{"formula": "In2Al3Sb2As3", "sg": "R3m", "xc": "optB88-vdW", "volume [Å³ per atom]": 29}
{"formula": "KZnF3 fluoroperovskite", "case": "[001] axis strained uniaxially by -0.8%", "experiment": "unstrained KZnF3 (Pm-3m): volume 13.29 Å³/atom (diffraction)", "xc": "r2SCAN", "volume [Å³ per atom]": 13}
{"formula": "monoclinic InBPAs", "sg": "Pm, no. 6", "xc": "PBEsol", "volume [Å³ per atom]": 19}
{"formula": "HfZr3O8", "sg": "Pmm2", "case": "-1.6% biaxial strain in the (100) plane", "xc": "PBE", "volume [Å³ per atom]": 11}
{"formula": "orthorhombic HfGeSi2O8", "sg": "Imm2, no. 44", "xc": "PBEsol", "volume [Å³ per atom]": 10}
{"formula": "trigonal Hf3Mo3C2N4", "sg": "P-3m1, no. 164", "case": "pressurized to 20 GPa", "xc": "SevenNet-0 (machine-learned potential)", "volume [Å³ per atom]": 11}
{"formula": "monoclinic OsFeNi6", "sg": "C2/m, no. 12", "case": "(001) plane strained biaxially by +1.5%", "xc": "MACE-MPA-0 (machine-learned potential)", "volume [Å³ per atom]": 12}
{"formula": "monoclinic In5AlP6", "sg": "Pm, no. 6", "xc": "PET-MAD-S 1.6+D3(BJ) (machine-learned potential)", "volume [Å³ per atom]": 24}
{"formula": "Ga2NAs", "sg": "P-4m2", "xc": "PBEsol", "volume [Å³ per atom]": 16}
{"formula": "rhombohedral Y3GaN4", "sg": "R-3m, no. 166", "xc": "LDA", "volume [Å³ per atom]": 13}
{"formula": "GdRu3Pt3As4", "sg": "P-6m2", "xc": "PBE+U", "volume [Å³ per atom]": 17}
{"formula": "cubic perovskite KMgF3", "experiment": "volume 12.70 Å³/atom (diffraction)", "xc": "r2SCAN", "volume [Å³ per atom]": 13}
{"formula": "tetragonal Cd2ZnN2", "sg": "I4/mmm, no. 139", "case": "[110] axis strained uniaxially by -1.5%", "xc": "PET-OMAD-S (machine-learned potential)", "volume [Å³ per atom]": 14}
{"formula": "tetragonal CaCu2O2", "sg": "I41/amd, no. 141", "case": "(001) plane strained biaxially by +2%", "xc": "PET-OMat-S+D3(BJ) (machine-learned potential)", "volume [Å³ per atom]": 13}
{"formula": "Mn2AlAs3", "sg": "P-6m2", "case": "at 3 GPa", "xc": "PBEsol", "volume [Å³ per atom]": 16}
{"formula": "LaGaAs", "sg": "I-4m2", "case": "-2% biaxial strain in the (100) plane", "xc": "PBE+D3(BJ)", "volume [Å³ per atom]": 23}